First-principles data

tetragonal dicobalt boride (Co2B) (I4/mcm), (101) surface plane, film thickness 8.1 Å by MACE-MPA-0 (machine-learned potential) → surface energy σ 2.7 J/m^2
trigonal VMoS2Se2 (P3m1), neutral vacant vanadium site, 24-atom supercell, referenced to the pure elements by DFT (LDA) (remark: doubtful: it includes the strain energy of another functional's geometry) → defect formation energy 4.3 eV
AuSn, thin film exposing the (10-10) face, approximately 8 Å thick, with Pd on the outermost Sn sites by DFT-PBE → density of states within about 0.2 eV of the Fermi energy 0.411 states/eV per atom
B20 nickel monosilicide, (001) surface plane, film thickness 11.3 Å by DFT-PBE → E_vac − EF 4.7 eV [measured: NiSi (Pnma): work function = 4.84 eV (approximate value)]
wurtzite aluminum phosphide (P6_3mc) by DFT-PBE → ⟨ε∞⟩ 8.200, mean long-wavelength refractive index 2.864 [measured: AlP (F-43m): electronic permittivity = 7.54; AlP (zincblende, F-43m): refractive index = 3.027 (300 K)]
RbMgBO3 (P63/mmc), neutral Rb vacancy, 36-atom cell by DFT-PBEsol (remark: doubtful: the moment doesn't fit the electron count, so bands are partly filled on this k-mesh) → net spin magnetization integrated over the cell 0.774 Bohr magnetons, maximum spin magnetic moment on a single atom 0.060 Bohr magnetons
orthorhombic In3PAs2 (Imm2), (100) surface plane, film thickness 8.5 Å by PW91 → E_vac − E_CBM 3.9 eV
monoclinic ordered In0.2Ga0.4Al0.4As (Cm), (010) surface plane, film thickness 6.2 Å by PBE+D3 → calculated band gap 0.4 eV
HfScSiGe (Pmn21) by DFT-PBEsol → cell parameter a 3.719 Å, lattice constant b 7.175 Å, c-axis lattice parameter 5.272 Å, density 7.654 g/cm^3, average nearest-neighbor distance ⟨dNN⟩ 2.600 Å, mean Sc–neighbor distance (7 nearest neighbors) 2.790 Å
gallium phosphide (GaP), neutral O interstitial, 32-atom supercell, Ga-rich conditions by DFT-PBEsol → defect formation energy -1.2 eV
rhombohedral TiAl4 (R-3m), (11-20) surface plane, film thickness 5.9 Å by DFT-r2SCAN (remark: doubtful) → density of states within about 0.2 eV of the Fermi energy 0.626 states/eV per atom
cubic ordered Si0.125Ge0.875 (P-43m) by Tersoff (force field) → mixing energy relative to Si and Ge in the Fd-3m structure 3.595 meV/atom
In2GaAlN4 (P3m1), neutral Ga-on-In antisite (site 2 of 2), 32-atom cell by HSE06@PBE → calculated max. energy gap near EF 1.795 eV, calculated occupied-unoccupied gap 1.795 eV
zinc oxide (ZnO) by HSE03 → calculated max. energy gap near EF 2.308 eV, calculated occupied-unoccupied gap 2.308 eV [measured: band gap = 3.3 eV (hexagonal)]
trigonal ordered WS1.5Te0.5 (P3m1), neutral Te-on-W antisite defect (next to 6 S), supercell size: 24 atoms by rev-vdW-DF2 → calculated max. energy gap near EF 0.507 eV, calculated occupied-unoccupied gap 0.000 eV
tetragonal ThNi2P2 (P4/nmm), (100) surface plane, film thickness 6.1 Å by MACE-MPA-0 (machine-learned potential) → surface energy σ 1.2 J/m^2
MoAsI (R3m), sheet, 5 layers by PBE+D3(BJ) → density of states within about 0.2 eV of the Fermi energy 0.362 states/eV per atom
r-TiAl2, neutral C interstitial, supercell size: 24 atoms by DFT (LDA) → density of states within about 0.4 eV of the Fermi energy 0.458 states/eV per atom
trigonal Al3PAs2 (P3m1), (11-20) surface plane, film thickness 7.9 Å by HSEsol → E_vac − E_CBM 4.1 eV
cubic gold diantimonide (AuSb2) (Pa-3), Pd-for-Au substitution, 1 of 8 replaced by DFT-PBE → density of states within about 0.4 eV of the Fermi energy 0.431 states/eV per atom
MgCdSe2 (P3m1), (11-20) surface, 8.6 Å film by HSEsol → calculated smallest direct gap 2.898 eV
orthorhombic WMo2 (Cmmm) by DFT-PBEsol → density of states within about 0.2 eV of the Fermi energy 0.514 states/eV per atom
Pb4SnTe5 (C2/m), neutral Sn-on-Pb antisite (site 1 of 2), 30-atom cell, from the pure elements by DFT-PBEsol → defect formation energy 0.2 eV
TaWSe4 (P-3m1), As substituting for Se (site 4 of 4), 1 in 24 by PET-OMat-S (machine-learned potential) (remark: doubtful: it includes the strain energy of another functional's geometry) → substitution energy 1.6 eV
monoclinic ordered Mg0.2Zn0.8O (Cm), F-for-O substitution (site 1 of 5), 1 of 15 replaced by DFT-PBEsol → calculated max. energy gap near EF 0.964 eV, calculated occupied-unoccupied gap 0.000 eV [measured: Mg0.2Zn0.8O (alloy, wurtzite, P63mc): optical gap = 3.75 eV (film, 300 K, nominal composition, Mg fraction 0.1725 by EDX, Tauc plot of absorption)]
orthorhombic CoNiGeSi (Pmn2_1), (010) surface plane, film thickness 16.0 Å by MACE-MPA-0 (machine-learned potential) → surface energy σ 1.7 J/m^2
orthorhombic ordered W0.75Mo0.25Si2 (Cmmm), (010) surface plane, film thickness 3.9 Å by DFT (LDA) → E_vac − EF 4.7 eV
BYNO (Ba2YNbO6), thin film exposing the (110) face, ~9 Å thick by DFT-r2SCAN → valence band maximum below the vacuum level 5.5 eV
C54-titanium disilicide, Hf-for-Ti substitution, 1 of 12 replaced by PET-OMAD-S (machine-learned potential) → substitution energy 0.4 eV
B27 titanium monosilicide by LAK → density of states within about 0.4 eV of the Fermi energy 0.354 states/eV per atom
Janus SnSSe (P3m1), sheet, 2 layers by PBE0@PBE → calculated band gap 2.2 eV [measured: SnSSe (alloy, P-3m1): band gap = 1.59 eV (nanostructure, diffuse reflectance)]
monoclinic ordered Hf0.5Ti0.5Si2 (C2/m), (001) surface plane, film thickness 12.8 Å by DFT-PBEsol → density of states within about 0.2 eV of the Fermi energy 0.329 states/eV per atom